compound; space group; system; theory; remark; result; lab value
cubic perovskite strontium germanate; -; -; HSE06+D3; of the electrons alone, at long wavelengths; "refractive index 1.98; birefringence 0.000"; -
PbSiO3; P2/c; -; HSE06+D3; -; calculated band gap 4.21 eV; -
orthorhombic gadolinium manganite; -; -; r2SCAN+U; -; net magnetic moment 0.60 μB/atom; -
AlBr3; P21/c; -; PET-OMat (a learned potential that was trained on PBE), at its own relaxed structure and not DFT's; -; formation energy -1.13 eV/atom; formation enthalpy -527.2 kJ/mol (298.15 K, evaluated thermochemical table)
In2Na2S6Si; Cc, monoclinic; -; DFT (LDA); -; volume 23.5 Å³/atom; volume 24.43 Å³/atom (293 K, diffraction)
brucite magnesium hydroxide; P-3m1, trigonal; -; B3LYP; without LO-TO splitting; highest zone-center phonon frequency 3872 cm-1; highest zone-centre phonon 3698 cm⁻¹ (brucite, A2u O-H stretch, IR-active)
wurtz-stannite AgCd2GaS4; -; -; OFR2; -; calculated least direct gap 1.20 eV; band gap 2.15 eV (300 K)
zinc-blende InP; F-43m; -; r2SCANh; -; static dielectric constant 12.0; static permittivity 12.4 (cubic)
β-lead fluoride; -; -; DFT (r2SCAN); -; "highest phonon at Γ with LO-TO splitting 328 cm⁻¹; LO phonon at Γ 328 cm⁻¹"; zone-centre LO phonon 337.5 cm⁻¹ (fluorite, single crystal, infrared)
CsCl-type AgLa; Pm-3m, cubic; -; r2SCAN0; -; "isotropic shear modulus 24.6 GPa; isotropic Young's modulus 64.3 GPa; isotropic Poisson's ratio 0.307; elastic constant C11 89.0 GPa; elastic constant C12 38.8 GPa; elastic constant C13 38.8 GPa"; C11 60.3 GPa (270 K, elastic constant measurement), C12 43.2 GPa (270 K, elastic constant measurement)
pyrite-type ruthenium diselenide; -; -; LAK; -; formation energy -0.49 eV/atom; formation enthalpy -175.3 kJ/mol (298.15 K, weighted average of second- and third-law evaluations, selenium vapour pressure)
rhombohedral boron carbide; -; -; hybrid DFT (HSE06); -; electronic permittivity 7.23; -
trirutile cobalt tantalate; -; -; BLYP; of the electrons alone, at long wavelengths; "refractive index 2.56; birefringence 0.0812"; -
CsCl-type FeTi; -; -; r2SCAN+D3; -; "spin moment of Ti 0.00 μB; spin moment of Fe 0.00 μB"; -
perovskite terbium manganite; -; DFT+U geometry obtained with the r2SCAN functional; r2SCAN+U with independent particles and HSE06's gap, where absorption reaches 1 per μm; 4f levels left out; calculated optical gap 2.68 eV; smallest direct gap 1.7 eV (single crystal, 295 K, ellipsometry)
LBO (lithium triborate); -; -; HSE06+D3; -; volume 8.7 Å³/atom; volume 8.97 Å³/atom (248 K, diffraction)